Simulation summary

## cubic MgZrRhZn (F$\bar{4}$3m, cubic)
DFT-HSE06 results
calculated energy gap: 0.00 eV

## orthorhombic In$_{2}$S$_{3}$ (diindium trisulfide) (Fddd, orthorhombic), (0 1 0) slab, 5.4 Å thin film
HISS results
calculated energy gap: 3.72 eV
experiment: bulk In2S3 (I41/amd): band gap = 2.12 eV (powder, optical characterisation)